ordered SnPbS0.5Se1.5 (Pm), SL with (m, n) = (2, 2) by DFT-PBE => m_e* 0.24 m₀
CoNiAgCuSn4 (P2/m), 1 + 1 superlattice by DFT-PBEsol => density of states N(E) averaged over approximately E_F ± 0.4 eV 0.525 states/eV per atom
cubic AlSb by PBE+D3(BJ) => calculated VBM–CBM gap 1.22 eV [experimental value: band gap 1.58 eV (sphalerite, 300 K, indirect)]
ordered TiPtSi0.5Ge0.5 (P-4m2), SL with (m, n) = (2, 2) by DFT (LDA) => harmonic mean of the directional hole effective masses 0.694 m₀
Ge1 K1 Sb1 (P63mc) by DFT-PBEsol => mean atomic volume 31.4 Å³ per atom
Cu1 Fe2 Ni4 Pt1 (P2/m), SL with (m, n) = (2, 2) by EAM (force field) => mean atomic volume 11.5 Å³ per atom
Co1 Cu1 (P4/nmm), SL with (m, n) = (2, 2) by PET-OMat-S (machine-learned potential) => Voigt–Reuss–Hill shear modulus 68.38 GPa, Young's modulus (Voigt–Reuss–Hill average) 179.9 GPa, ν_H 0.315, longitudinal acoustic velocity (polycrystalline average) 5.316 km s⁻¹, isotropic aggregate V_S 2.761 km s⁻¹, θ_D^el 409.5 K
Co2 P1 S1 Sb2 (Pm) by PET-OMat-S (machine-learned potential) => Voigt–Reuss–Hill shear modulus 67.95 GPa, Young's modulus (Voigt–Reuss–Hill average) 171.4 GPa
Ni1 Si1 V6 (Pm-3), SL with (m, n) = (1, 1) by DFT (LDA) (remark: doubtful) => density of states N(E) averaged over approximately E_F ± 0.4 eV 1.352 states/eV per atom
Br2 Ni1, two-dimensional structure, bilayer, parallel stacking, Br over Ni by PBE+D3(BJ) => highest spin moment of any atom 1.369 Bohr magnetons, bilayer binding energy 0.241 J/m^2
ordered Hf0.5Zr0.5Se0.5Te1.5 (P3m1), SL with (m, n) = (1, 1) by DFT-r2SCAN => density of states N(E) averaged over approximately E_F ± 0.4 eV 0.227 states/eV per atom
Mo1 Se1 Te1, two-dimensional structure, 2L, θ = 180°, Te-over-hollow registry by DFT-HSE06 (remark: doubtful) => ionization potential 5.91 eV
ordered Sn0.5Ge0.5Te (R3m), SL with (m, n) = (4, 4) by DFT-PBEsol => theoretical density 6.484 g/cm^3, mean nearest-neighbour (NN) spacing 2.957 Å, a 4.295 Å, length of lattice vector c 85.91 Å, mean separation ⟨d⟩ between germanium and its 6 closest neighbors 2.994 Å, mean separation ⟨d⟩ between tin and its 6 closest neighbors 3.132 Å
NbMoSe4 (P-6m2) by PBE+D3(BJ) => calculated VBM–CBM gap 0.00 eV
half-Heusler LaPtBi (F-43m) by DFT-PBE => theoretical density 10.66 g/cm^3, mean nearest-neighbour (NN) spacing 3.017 Å, a 6.968 Å, mean separation ⟨d⟩ between lanthanum and its 4 closest neighbors 3.017 Å [experimental value: a = 6.83 Å]
ZnMnSeS (P3m1), 2 + 2 superlattice by DFT-PBE => highest spin moment of any atom 4.357 Bohr magnetons
Ag1 Ta1 (P4/nmm) by DFT-PBEsol => E_form 0.26 eV atom⁻¹
SnSi2CGe2 (Imm2) by DFT-PBEsol => mean atomic volume 19.0 Å³ per atom
Ni1 Se1 (R3m) by WC (remark: doubtful: it includes the strain energy of another functional's geometry) => E_form -0.33 eV atom⁻¹ [experimental value: Ni1 Se1 (phase not stated): formation enthalpy -14.1 kcal/mol (298 K)]
V1 W1 (P4/nmm), SL with (m, n) = (2, 2) by DFT-PBE => mean atomic volume 14.8 Å³ per atom
TaNbCN (P3m1), 3 + 3 superlattice by PET-MAD-S 1.6 (machine-learned potential) => mean atomic volume 11.2 Å³ per atom
Si4 Ti2 V1 Zr1 (Pmmm) by DFT-PBEsol => density of states N(E) averaged over approximately E_F ± 0.4 eV 0.617 states/eV per atom
Mo1 Te2, two-dimensional structure, 2L, θ = 180°, Te-over-hollow registry by DFT (LDA) => bilayer binding energy 0.154 J/m^2
Mo1 S1 Te1, two-dimensional structure, bilayer, parallel stacking, S over Te by PBE+D3(BJ) (remark: doubtful) => CBM depth below vacuum 3.29 eV